DFT results

NiTe [R3m, rhombohedral], (11-20) facet, 15.5 Å slab / HSE06 hybrid DFT / calculated band-gap energy: 0.00 eV
MgPd2Cu [Fm-3m, cubic], (110) facet, 4.3 Å slab / HSE06 hybrid DFT / calculated band-gap energy: 0.00 eV
Rb4KH5 [R-3m, rhombohedral], (11-20) facet, 8.3 Å slab / HSE06 hybrid DFT / calculated band-gap energy: 3.14 eV
MoGaO3 [C2/c, monoclinic] / PBEsol+DMFT (remark: not the ground state) / calculated band-gap energy: 1.87 eV
SrSeO4 [I41/a, tetragonal], (001) facet, 12.1 Å slab / HSE06 hybrid DFT / calculated band-gap energy: 5.78 eV
MgZn4Se4Te [C2] / HSE06 hybrid DFT / calculated band-gap energy: 2.14 eV
MgCd2S3 [Cmc21], (010) surface, 3.5 Å film / WC / calculated band-gap energy: 2.81 eV
CaMgBi [I4/mmm], (100) surface, 9.0 Å film / r2SCAN+SOC / calculated band-gap energy: 0.00 eV
Ge5Si3C2 [Imm2, orthorhombic], (010) facet, 7.3 Å slab / r2SCAN meta-GGA / calculated band-gap energy: 0.00 eV
YScRuAg [P4mm, tetragonal], (110) facet, 11.7 Å slab / TASK / calculated band-gap energy: 0.00 eV
In4P3As, (11-20) thin film, parent-cubic {110} orientation, thickness of about 10 Å, with replacement of the outermost arsenic by nitrogen / r2SCAN+D4 / calculated band-gap energy: 1.07 eV
NiAu4Cu5 [P4/mmm, tetragonal], (110) facet, 8.2 Å slab / HSE06 hybrid DFT / calculated band-gap energy: 0.00 eV
Ba6Mg2In [Fmmm, orthorhombic], (110) facet, 11.2 Å slab / r2SCAN meta-GGA / calculated band-gap energy: 0.00 eV
AlSb [P42/mnm, tetragonal], (100) facet, 15.0 Å slab / HSE06 hybrid DFT / calculated band-gap energy: 0.86 eV; vs experimental value: bulk AlSb (F-43m): band gap = 1.6 eV (300 K)
Ga2BN3 [Imm2, orthorhombic], (100) facet, 4.4 Å slab / HSE12s / calculated band-gap energy: 2.38 eV
BaCaAsP [P3m1, trigonal] / r2SCAN+rVV10 / calculated band-gap energy: 0.36 eV
MnCoO4 [C2/m, monoclinic], 2D sheet, 3 layers thick / HSE06+D3(BJ) / calculated band-gap energy: 2.56 eV
Sc3HfC2S2 [P3m1, trigonal], (11-20) facet, 5.1 Å slab / r2SCAN meta-GGA / calculated band-gap energy: 0.00 eV
Sr3NBi [P63/mmc, hexagonal], (11-20) facet, 10.9 Å slab / HISS+SOC (remark: doubtful: the gap is so narrow that the bands may be crossed or inverted) / calculated band-gap energy: 0.10 eV; vs experimental value: Sr3NBi (Pm-3m): optical gap = 0.89 eV (at an unstated temperature, by diffuse reflectance, on a powder)
Cd2SnPbP4 [I-4, tetragonal] / HSE06 hybrid DFT / calculated band-gap energy: 0.64 eV
Au4Bi4O4Se3S [Imm2] / SG4 / calculated band-gap energy: 0.00 eV
Pd5Ag [P4/mmm, tetragonal] / DFT (PBEsol) / calculated band-gap energy: 0.00 eV
Nb2PdSi2 [P4/mbm], (100) surface, 12.8 Å film / rev-vdW-DF2 / calculated band-gap energy: 0.00 eV
Al3InAsSb3 [Cm, monoclinic] / HSE06 hybrid DFT / calculated band-gap energy: 1.45 eV